First-principles data

Within PBE+D3(BJ), a nanosheet of HfSeTe in P3m1, no. 156 (2 layers) (remark: doubtful) is found to have a workfunction of 4.85 eV.

Within GGA-PBE, a W(110) slab (9.0 Å film) is found to have a workfunction of 4.85 eV. In the lab, it shows a work function of 5.22 eV (bcc, (110) face).

Within GGA-PBE, a TiWSi<sub>4</sub>(110) slab in F222, no. 22 (6.1 Å film) is found to have a workfunction of 4.27 eV.

a Ga<sub>3</sub>AsSb<sub>2</sub>(100) slab in I-4m2, no. 119 (6.3 Å film) was studied in GGA-PBE (remark: doubtful), where its workfunction equals 4.59 eV.

Within GGA-PBE, N substituting for S (next to 6 Ge) in a sheet of Sc2Ge2S5 (20% N) (remark: doubtful) is found to have a workfunction of 6.47 eV.

Within r²SCAN, the (0001) surface of Fe2PtNi9 in P-3m1 (12.4 Å film) is found to have a workfunction of 5.15 eV.

a HfTi<sub>2</sub>N<sub>2</sub>O(110) slab in I4mm, no. 107 (8.7 Å film) was studied in GGA-PBEsol, where its workfunction equals 2.37 eV.

Within GGA-PBEsol, a C54 TiGe<sub>2</sub>(100) slab (5.0 Å film) is found to have a workfunction of 4.05 eV.

a Ti<sub>2</sub>SiGe(100) slab in Pmn2<sub>1</sub>, no. 31 (9.2 Å film) was studied in r²SCAN, where its workfunction equals 3.92 eV.

Within GGA-PBE, a (10-10) thin film of TaMoN<sub>2</sub> (about 8 Å thick, with P for the outermost N) is found to have a workfunction of 4.95 eV.

A (001) thin film of Zr<sub>2</sub>Ag (about 12 Å thick, with Ti for the outermost Zr) was studied in GGA-PBEsol, where its workfunction equals 3.99 eV.

Within PW91, the (110) surface of Sc2Ta2GaAs in F222 (11.4 Å film) is found to have a workfunction of 3.65 eV.

a NiCu<sub>3</sub>(11-20) slab in R-3m, no. 166 (3.7 Å film) was studied in r²SCAN (remark: doubtful), where its workfunction equals 4.44 eV.

Within LDA, a β-Sn<sub>3</sub>N<sub>4</sub>(0001) slab (8.7 Å film) is found to have a workfunction of 6.03 eV.

A nanosheet of ZrSnSe<sub>4</sub> in C2/m, no. 12 (4 layers) was studied in r2SCAN+rVV10, where its workfunction equals 6.12 eV.

Within GGA-PBE, a (110) thin film of AlP (about 10 Å thick, with Sb for the outermost P) is found to have a workfunction of 4.32 eV.